V$_{4}$NbN$_{5}$ in R$\bar{3}$m, No. 166
functional: MACE-MPA-0 (machine-learned potential)
ΔE$_{f}$: -1.02 eV atom⁻¹

ordered OsGe$_{0.25}$Si$_{0.75}$ in R3, No. 146
functional: PBE
remark: doubtful: it includes the strain energy of another functional's geometry
ΔE$_{f}$: -0.13 eV atom⁻¹

gallium(III) telluride (Ga$_{2}$Te$_{3}$), sheet
functional: PBEsol
ΔE$_{f}$: -0.14 eV atom⁻¹

tetragonal Sr2HfNbO6 in P4/mmm
functional: PBEsol
ΔE$_{f}$: -3.13 eV atom⁻¹

cadmium metastannate (CdSnO$_{3}$) in R32, No. 155
functional: r²SCAN
ΔE$_{f}$: -1.62 eV atom⁻¹

SnGePbSiO8 in Imm2
functional: SevenNet-l3i5 (machine-learned potential)
ΔE$_{f}$: -1.54 eV atom⁻¹

HfZrPtSe$_{6}$ in P3m1, No. 156
functional: PBE
remark: doubtful: it includes the strain energy of another functional's geometry
ΔE$_{f}$: -1.03 eV atom⁻¹

ordered W$_{0.25}$Mo$_{0.75}$Te$_{2}$ in P$\bar{6}$m2, No. 187
functional: PBE
remark: doubtful: it includes the strain energy of another functional's geometry
ΔE$_{f}$: -0.16 eV atom⁻¹

Y$_{2}$Re$_{4}$GaGeC$_{2}$ in Amm2, No. 38
functional: SCAN
remark: doubtful: it includes the strain energy of another functional's geometry
ΔE$_{f}$: -0.38 eV atom⁻¹

In$_{4}$AlGaN$_{6}$ in Cm, No. 8
functional: r²SCAN
ΔE$_{f}$: -0.40 eV atom⁻¹

cobalt monogermanide (CoGe) in P6$_{3}$/mmc, No. 194
functional: PW91
remark: doubtful: it includes the strain energy of another functional's geometry
ΔE$_{f}$: 0.25 eV atom⁻¹

Tl$_{3}$V$_{5}$O$_{14}$ in P31m, No. 157
functional: PBE+U
ΔE$_{f}$: -2.13 eV atom⁻¹

TiTa$_{2}$NbN$_{4}$ in R3m, No. 160
functional: PET-MAD-S 1.6 (machine-learned potential)
ΔE$_{f}$: -1.30 eV atom⁻¹

ordered AlSe$_{0.75}$S$_{0.25}$ in P3m1, No. 156
functional: LDA
remark: doubtful: it includes the strain energy of another functional's geometry
ΔE$_{f}$: -0.74 eV atom⁻¹

GeBi$_{2}$Te$_{4}$ in I$\bar{4}$m2, No. 119
functional: r²SCAN
remark: doubtful: it includes the strain energy of another functional's geometry
ΔE$_{f}$: -0.05 eV atom⁻¹
experiment: GeBi2Te4 (R-3m): formation enthalpy = -149.8 kJ/mol (powder, 298 K, EMF of concentration cells)

K$_{4}$ZnPAs in R3m, No. 160
functional: PET-OMAD-S (machine-learned potential)
ΔE$_{f}$: -0.40 eV atom⁻¹

NbZrCN in R3m, No. 160
functional: PBEsol
ΔE$_{f}$: -1.23 eV atom⁻¹

Cs$_{2}$RbNi$_{2}$Au$_{5}$ in Amm2, No. 38
functional: PBE
ΔE$_{f}$: -0.06 eV atom⁻¹

HfZr$_{2}$O$_{6}$ in P$\bar{3}$m1, No. 164
functional: r²SCAN
remark: doubtful: it includes the strain energy of another functional's geometry
ΔE$_{f}$: -3.78 eV atom⁻¹

KSr2AsI2 in P-6m2
functional: PBE
remark: doubtful: it includes the strain energy of another functional's geometry
ΔE$_{f}$: -1.43 eV atom⁻¹

Pb$_{3}$SnTi$_{2}$O$_{9}$ in Pmm2, No. 25
functional: SCAN
remark: doubtful: it includes the strain energy of another functional's geometry
ΔE$_{f}$: -2.28 eV atom⁻¹

ordered Hf$_{0.5}$Ti$_{0.5}$O$_{2}$ in P$\bar{4}$m2, No. 115
functional: PBEsol
ΔE$_{f}$: -3.30 eV atom⁻¹
experiment: HfTiO4 (orthorhombic alpha-PbO2 type, disordered, Pbcn): formation enthalpy = -2034 kJ/mol (powder, 298 K, oxide-melt solution calorimetry with tabulated oxide enthalpies)

YIn$_{2}$N$_{3}$ in Immm, No. 71
functional: MACE-MPA-0 (machine-learned potential)
ΔE$_{f}$: -0.43 eV atom⁻¹

BiTaSe$_{4}$ in P$\bar{6}$m2, No. 187
functional: PBE+D3(BJ)
ΔE$_{f}$: -0.32 eV atom⁻¹